First-principles data

Experiment gives TiAl (P4/mmm) a formation enthalpy of -72.7 kJ/mol. When γ-titanium monoaluminide in P4/mmm is calculated with PBE+D3, the heat of formation is -0.41 eV per atom.
Measurements on CsCuZrS3 (Cmcm) find a = 3.781 Å (single crystal, 293 K, single-crystal X-ray diffraction, on the paper's own axes). We ran r2SCAN meta-GGA on orthorhombic CsCuZrS3 in Cmcm and found that its a-axis lattice constant is 3.786 Å, its cell parameter along the b axis is 15.514 Å and its lattice constant c is 9.860 Å.